DFT results

With r2SCAN-L, we obtain for Bi₃AsTe₆ in R3m a directionally averaged hole effective mass (harmonic mean) of 0.168 m0.
With PBEsol, we obtain for Mg₂GeO₄ in Fd-3m (uniaxial [001] strain of +1.2%) (remark: without LO-TO splitting) a highest Γ-point phonon frequency of 740 cm-1. When unstrained Mg2GeO4 (Fd-3m) is measured, the highest zone-centre phonon is 777 cm⁻¹ (powder, Raman).
Calculations on ZnCd₃S₂Te₂ in Fmm2 with r2SCAN yield a directionally averaged hole effective mass (harmonic mean) of 0.267 m0.
With HSE06, we obtain for CdZn₅SSe₅ in Cm a volume per atom of 24 A^3/atom.
Calculations on Nb₈Cu in I4/mmm with GFN1-xTB (tight binding) (remark: without LO-TO splitting) yield a highest Γ-point phonon frequency of 178 cm-1.
Calculations on TiNbAlC in P-6m2 with HSE06 (remark: doubtful: it includes the strain energy of another functional's geometry) yield a formation enthalpy of -0.8 eV atom⁻¹.
Calculations on MgGa2SiN4 in I-42m (+1.5% biaxial strain in the (001) plane) with r2SCAN yield a calculated VBM–CBM gap of 3.2 eV.
Calculations on ScZn₂ in Cmmm with HSEsol yield an average DOS within approximately ±0.4 eV of the Fermi level of 0.488 states/eV per atom.
With r2SCAN, we obtain for LaSi₂ in P6₃mc an average DOS within approximately ±0.2 eV of the Fermi level of 0.516 states/eV per atom, a direction-averaged Drude plasma frequency of 4.472 eV, a ħω_p,ab of 4.826 eV, an unscreened plasma frequency along c of 3.664 eV, a ⟨ρλ⟩ (orientational average) of 15.38 10⁻¹⁶ Ω m² and a ρλ figure of merit for basal-plane transport of 13.36 10⁻¹⁶ Ω m².
Calculations on L12 TiRh₃ with r2SCAN (remark: without LO-TO splitting) yield a highest Γ-point phonon frequency of 220 cm-1.
With PBEsol, we obtain for Ag₂ZnGeTe₄ in I-42m (remark: without LO-TO splitting) a highest Γ-point phonon frequency of 217 cm-1.
With HSE06, we obtain for CsAgAlF₆ in C2 a calculated VBM–CBM gap of 0.0 eV.
With HSE06, we obtain for Si in Ia-3 (at a pressure of 3 GPa) a calculated VBM–CBM gap of 0.0 eV. Experiment gives Si (Ia-3) at ambient pressure a band gap of 0.03 eV (far-infrared transmission).
Calculations on Mg₄Zn₂In in R-3m (using the Mg₄Au₂In cell parameters) with HSEsol (remark: doubtful: the k-mesh, or the interpolation on it, may be too coarse) yield an average DOS within approximately ±0.2 eV of the Fermi level of 0.327 states/eV per atom.
Calculations on Ag₂CuPSe₄ in I-4 with PBEsol (remark: without LO-TO splitting) yield a highest Γ-point phonon frequency of 357 cm-1.
With PET-MAD-S 1.6 (machine-learned potential), we obtain for MgIn₂S₄ in I-4 a c44 of 25.61 GPa, a highest phonon frequency at q = 0 for the cell used in the calculation of 348.5 cm-1, a Poisson's ratio (Hill) of 0.289, a polycrystalline P-wave velocity of 3.924 km s⁻¹, a speed of sound (shear waves, polycrystal) of 2.139 km s⁻¹ and an elastic-constant Debye temperature T_D of 241.2 K.